Simulation summary

Cu2Se in P43212 was studied in r2SCAN+rVV10, where its formation energy from the elements equals -0.09 eV/atom. Experimentally, Cu2Se (P21/c) has a formation enthalpy of -65.7 kJ/mol (powder, 298.15 K, EMF).